Simulation summary

## CdSiN2 (I-4m2)
r2SCAN results
density: 3.645 g/cm³
mean distance to the nearest neighbour: 1.748 Å
lattice constant a: 3.683 Å
lattice constant c: 11.32 Å
mean distance from the Si site to its 2 nearest neighbours: 1.591 Å

## CrFeCoGaC (Pmmm)
r2SCAN results
density: 7.499 g/cm³
mean distance to the nearest neighbour: 2.051 Å
mean distance from Co to its 2 nearest neighbours: 1.891 Å
mean distance from Fe to its 2 nearest neighbours: 1.883 Å

## ordered Mg0.5Cd0.25Zn0.25Te (R3m)
r2SCAN results
density: 5.855 g/cm³
mean distance to the nearest neighbour: 2.948 Å
lattice constant a: 4.188 Å
lattice constant c: 41.27 Å
mean distance from the Te site to its 6 nearest neighbours: 2.968 Å

## PtAgGa6 (P-6m2)
PBEsol results
density: 8.811 g/cm³
mean distance to the nearest neighbour: 2.740 Å
lattice constant a: 6.055 Å
lattice constant c: 4.282 Å
mean distance from the Ga site to its 12 nearest neighbours: 2.900 Å

## Rb2SnHg2Te4 (C2/m)
r2SCAN results
density: 6.027 g/cm³
mean distance to the nearest neighbour: 3.074 Å
lattice constant a: 17.25 Å
lattice constant b: 4.692 Å
lattice constant c: 8.672 Å
β of the conventional cell: 109.4 °

## indium thiobromide (InSBr) (C2/m)
HSE06+D3 results
density: 4.233 g/cm³
mean distance to the nearest neighbour: 2.496 Å
lattice constant a: 14.13 Å
lattice constant b: 4.043 Å
lattice constant c: 7.287 Å
β of the conventional cell: 121.2 °

## tungsten(IV) telluride (WTe2) (R3m)
rev-vdW-DF2 results
density: 9.406 g/cm³
mean distance to the nearest neighbour: 2.743 Å
lattice constant a: 3.556 Å
lattice constant c: 21.24 Å
mean distance from the Te site to its 3 nearest neighbours: 2.743 Å
experimental value: WTe2 (orthorhombic, Pmn21): density = 9.43 g/cm³ (298 K)

## Rh2CdAu3Zn6 (I4mm)
r2SCAN results
density: 11.91 g/cm³
mean distance to the nearest neighbour: 2.653 Å
lattice constant a: 4.295 Å
lattice constant c: 19.67 Å
mean distance from Au to its 14 nearest neighbours: 2.921 Å
mean distance from Cd to its 14 nearest neighbours: 2.950 Å

## ordered Sr0.5Ca1.5N2H (P1)
r2SCAN results
density: 2.845 g/cm³
mean distance to the nearest neighbour: 1.917 Å
lattice constant a: 4.123 Å
lattice constant b: 6.253 Å
lattice constant c: 6.545 Å
mean distance from Sr to its 7 nearest neighbours: 2.575 Å

## Cd2BeZnS2Se2 (Pm)
r2SCAN results
density: 4.826 g/cm³
mean distance to the nearest neighbour: 2.306 Å
lattice constant a: 6.513 Å
lattice constant b: 3.967 Å
lattice constant c: 6.943 Å
β of the conventional cell: 90.19 °

## HfPd3Zn2 (P4/mmm)
r2SCAN results
density: 11.21 g/cm³
mean distance to the nearest neighbour: 2.706 Å
lattice constant a: 3.298 Å
lattice constant c: 8.559 Å
mean distance from the Hf site to its 12 nearest neighbours: 2.893 Å

## Mg3Pt2AuGa3 (P-62m)
r2SCAN results
density: 9.262 g/cm³
mean distance to the nearest neighbour: 2.640 Å
mean distance from the Au site to its 9 nearest neighbours: 2.708 Å

## Ag2GaAlO4 (Pnnm)
r2SCAN results
density: 6.801 g/cm³
mean distance to the nearest neighbour: 1.976 Å
lattice constant a: 5.087 Å
lattice constant b: 12.34 Å
lattice constant c: 2.930 Å
mean distance from the Ag site to its 2 nearest neighbours: 2.106 Å

## V2ZnN (P63/mmc)
r2SCAN results
density: 6.536 g/cm³
mean distance to the nearest neighbour: 2.161 Å
lattice constant a: 2.869 Å
lattice constant c: 12.92 Å
mean distance from the V site to its 3 nearest neighbours: 1.975 Å

## HfTi2NbN4 (Pmm2)
r2SCAN results
density: 8.475 g/cm³
mean distance to the nearest neighbour: 2.168 Å
lattice constant a: 3.000 Å
lattice constant b: 5.317 Å
lattice constant c: 5.198 Å
mean distance from the Ti site to its 6 nearest neighbours: 2.184 Å

## Pd5Ge7 (I4mm)
r2SCAN results
density: 8.283 g/cm³
mean distance to the nearest neighbour: 2.506 Å
lattice constant a: 8.133 Å
lattice constant c: 6.307 Å
mean distance from the Ge site to its first shell of neighbours: 2.706 Å

## Sr4AlGa3O10 (Fmm2)
r2SCAN results
density: 5.199 g/cm³
mean distance to the nearest neighbour: 1.975 Å
lattice constant a: 7.947 Å
lattice constant b: 15.56 Å
lattice constant c: 7.716 Å
mean distance from the Sr site to its 7 nearest neighbours: 2.564 Å

## β-strontium carbodiimide (R-3m)
PBEsol results
density: 3.130 g/cm³
mean distance to the nearest neighbour: 1.580 Å
lattice constant a: 3.946 Å
lattice constant c: 15.07 Å
mean distance from Sr to its 6 nearest neighbours: 2.610 Å
experimental value: a = 3.973, c = 15.028 Å (293 K, diffraction)

## ordered In0.5Ga0.5B2N3 (Cm)
r2SCAN results
density: 4.418 g/cm³
mean distance to the nearest neighbour: 1.560 Å
lattice constant a: 12.22 Å
lattice constant b: 2.644 Å
lattice constant c: 9.438 Å
β of the conventional cell: 129.8 °

## LaScSi (I4/mmm)
r2SCAN results
density: 4.596 g/cm³
mean distance to the nearest neighbour: 3.002 Å
lattice constant a: 4.356 Å
lattice constant c: 16.14 Å
mean distance from the Si site to its 9 nearest neighbours: 3.086 Å
experimental value: c = 16.051 Å (300 K, neutron powder diffraction)

## Ag4CuNCl2 (Immm)
r2SCAN results
density: 6.100 g/cm³
mean distance to the nearest neighbour: 2.242 Å
lattice constant a: 3.629 Å
lattice constant b: 6.248 Å
lattice constant c: 13.93 Å
mean distance from the Ag site to its first shell of neighbours: 2.227 Å

## NbW5V2 (I4/mmm)
r2SCAN results
density: 14.99 g/cm³
mean distance to the nearest neighbour: 2.716 Å
lattice constant a: 6.265 Å
lattice constant c: 6.289 Å
mean distance from the V site to its 8 nearest neighbours: 2.716 Å

## ordered SrSe0.25S0.75 (Cmmm)
HSE06 results
density: 3.855 g/cm³
mean distance to the nearest neighbour: 3.031 Å
lattice constant a: 8.621 Å
lattice constant b: 12.19 Å
lattice constant c: 4.309 Å
mean distance from S to its 6 nearest neighbours: 3.036 Å

## BeCd2ZnSe4 (R3m)
r2SCAN results
density: 5.261 g/cm³
mean distance to the nearest neighbour: 2.445 Å
lattice constant a: 4.063 Å
lattice constant c: 40.73 Å
mean distance from the Se site to its first shell of neighbours: 2.495 Å

## Ti6Nb2MoNi3 (Cmmm)
r2SCAN results
density: 6.845 g/cm³
mean distance to the nearest neighbour: 2.656 Å
lattice constant a: 4.407 Å
lattice constant b: 13.25 Å
lattice constant c: 6.192 Å
mean distance from Nb to its 14 nearest neighbours: 2.899 Å

## Sc3CoNiPt (I4/mmm)
PBEsol results
density: 7.846 g/cm³
mean distance to the nearest neighbour: 2.720 Å
lattice constant a: 4.467 Å
lattice constant c: 18.98 Å
mean distance from Ni to its 8 nearest neighbours: 2.758 Å
mean distance from Pt to its 8 nearest neighbours: 2.758 Å

## NaTl-type lithium aluminide, +2.25% biaxial strain in the (110) plane
r2SCAN results
density: 1.698 g/cm³
mean distance to the nearest neighbour: 2.754 Å
shortest distance from Al to its first shell of neighbours: 2.754 Å
longest distance from Al to its first shell of neighbours: 2.812 Å
strain normal to the (110) plane: -0.515 %
experimental value: unstrained LiAl (δ, cubic, Fd-3m): density = 1.725 g/cm³

## La3LuLi4O4 (I4mm)
r2SCAN results
density: 3.973 g/cm³
mean distance to the nearest neighbour: 2.504 Å
lattice constant a: 5.745 Å
lattice constant c: 17.31 Å
mean distance from the Li site to its 5 nearest neighbours: 3.132 Å

## Pd2In3 (P-3m1)
r2SCAN results
density: 9.268 g/cm³
mean distance to the nearest neighbour: 2.756 Å
longest distance from In to its first shell of neighbours: 3.289 Å

## chromium monocarbide (CrC) (Cmcm)
PBEsol results
density: 6.751 g/cm³
mean distance to the nearest neighbour: 1.976 Å
lattice constant a: 2.608 Å
lattice constant b: 7.060 Å
lattice constant c: 3.421 Å
mean distance from the C site to its 2 nearest neighbours: 2.002 Å

## PbSi7C8 (R3m)
r2SCAN results
density: 4.629 g/cm³
mean distance to the nearest neighbour: 1.896 Å
lattice constant a: 3.153 Å
lattice constant c: 62.49 Å
mean distance from the Pb site to its 4 nearest neighbours: 2.163 Å

## Ba2Zn (I4/mmm)
r2SCAN results
density: 4.305 g/cm³
mean distance to the nearest neighbour: 3.495 Å
lattice constant a: 4.149 Å
lattice constant c: 15.24 Å
mean distance from the Ba site to its 12 nearest neighbours: 4.069 Å